Ti3Se4Te2 (P-3m1) / LDA / N(E) within ~0.4 eV of EF: 0.416 states/eV per atom
rhombohedral Ni6Pt (#166) / PBEsol / N(E) within ~0.4 eV of EF: 1.495 states/eV per atom / spin polarization around the Fermi energy: -64.60 % / maximum spin magnetic moment on a single atom: 0.714 Bohr magnetons
B1 YN, (110) face, film 6.9 angstroms in thickness / SCAN / electron affinity (EA): 1.75 eV
rhombohedral Sb2SeTe2 (#166) / PBE+D3(BJ) / enthalpy of formation: -0.16 eV/atom
orthorhombic Ni5CuCoPt (#24) / EAM (force field) / B0: 189 GPa
CrTaO4 (Pmn21), (100) surface, 7.6 Å film / PBEsol / surface energy: 1.43 J m-2
orthorhombic Cu2SO4 (#70), sheet, 3-layer-thick film / PBE0+D3(BJ)-ATM / calculated minimum vertical band gap: 4.101 eV
zincblende CdO, (110) face, film 10.9 angstroms in thickness / PBE / electron affinity (EA): 5.20 eV
monoclinic ordered RuGe0.5Si0.5 (#4) / PET-OMAD-S+D3(BJ) (machine-learned potential) / enthalpy of formation: -0.58 eV/atom
Mg (Fm-3m), neutral N interstitial, 27-atom cell / RPBE / N(E) within ~0.4 eV of EF: 0.476 states/eV per atom
HfTi4N5 (R-3m), C substituting for N (site 2 of 3), 1 in 20 / PBEsol / N(E) within ~0.4 eV of EF: 0.374 states/eV per atom
orthorhombic Sn2AsBr (#31), sheet, 1 monolayer / rev-vdW-DF2 / electron affinity (EA): 4.74 eV
fluorite SrF2 (#225), (110) face, film 6.0 angstroms in thickness / HSE06@PBE / calculated minimum vertical band gap: 7.240 eV
monoclinic NbTaO5 (#12), neutral point defect V_O (site 3 of 4), supercell size: 28 atoms, reference: pure elements / LAK (remark: doubtful: it includes the strain energy of another functional's geometry) / energy of formation: 5.04 eV
cubic W (#229) / PBE / B0: 305 GPa; vs lab value: bulk modulus 323.2 GPa (bcc)
monoclinic Sc2YLaO6 (#8), (010) face, film 5.2 angstroms in thickness / PBEsol / electron affinity (EA): 1.55 eV
Li2BaMgAsPO8 (P3) / r2SCAN (remark: doubtful: it includes the strain energy of another functional's geometry) / enthalpy of formation: -2.60 eV/atom
rock-salt ZrN (Fm-3m), (001) surface, 11.4 Å film / WC / workfunction: 2.24 eV; vs lab value: ZrN (Fm-3m): work function 3.9 eV
ordered Mg0.5Zn0.5O, (110) film, parent-cubic {100} orientation, thickness of about 8 Å, with replacement of the outermost zinc by germanium / PBEsol / IP: 4.40 eV
rhombohedral TiLaO3 (#167) / WC / enthalpy of formation: -3.45 eV/atom
hexagonal PdSe (#194), (11-20) face, film 3.8 angstroms in thickness / PBEsol / workfunction: 4.71 eV
rhombohedral CdCl2 (#166), sheet, 3-layer-thick film / PBEsol+D3 / calculated band-gap energy: 3.79 eV; vs lab value: bulk CdCl2 (R-3m): band gap 6.4 eV (single crystal, near-normal-incidence reflectance)
rhombohedral CuAgMg2Sb2 (#160), point defect Zn_Cu, on 1 of 4 sublattice sites / PET-OMat-S (machine-learned potential) / substitutional energy: 0.56 eV
tetragonal Cr2W2CN (#99), neutral point defect V_W (next to 4 C and 1 N), 24-atom simulation cell / PBE / N(E) within ~0.4 eV of EF: 0.494 states/eV per atom